rev-vdW-DF2 predicts that Sn2S3Se (Pm) has a mean atomic volume of 24.3 Å^3/atom.

DFT (LDA) gives Cs2O8IBr (I-4m2) a mean atomic volume of 18.5 Å^3/atom.

rev-vdW-DF2 gives Se2F (C2/m) a mean atomic volume of 19.8 Å^3/atom.

DFT (LDA) predicts that B2 SrO (at a pressure of 5 GPa) has a mean atomic volume of 13.5 Å^3/atom. In experiments on SrO (Fm-3m) at ambient pressure, the volume is 17.01 Å³/atom (diffraction).